DFT results

compound & symmetry & case & method & theoretical smallest direct gap [eV] & experiment \\
\hline
2H-tungsten telluride & - & sheet, number of layers: 4 & PBE & 1.025 & - \\
zirconium molybdate & No. 164 & sheet, number of layers: 2 & PBE0@PBE & 5.772 & - \\
ZrTiO4 & - & (100) film, about 10 Å thick, with Se for the outermost O & HSE06 & 3.473 & - \\
zirconium dioxide & - & (101) film, ~15 Å thick & PBEsol & 3.753 & - \\
CdZnSSe & No. 156 & (11-20)-oriented surface, d_slab = 4.1 Å & HSE06@PBE & 3.433 & Cd0.5Zn0.5S0.5Se0.5 (wurtzite, P63mc): band gap = 2.45 eV (film, 300 K, optical transmission) \\
HfNF & Pmn21 & (100) surface, 5.0 Å film & PBE & 2.180 & - \\
3R-tungsten disulphide & - & sheet, number of layers: 2 & PBE+D3(BJ) & 1.845 & bulk WS2 (3R, R3m): smallest direct gap = 2.06 eV (77 K, A exciton transition energy, exciton binding not added) \\
Sn2SSe & No. 11 & - & HSE06@PBE & 1.173 & - \\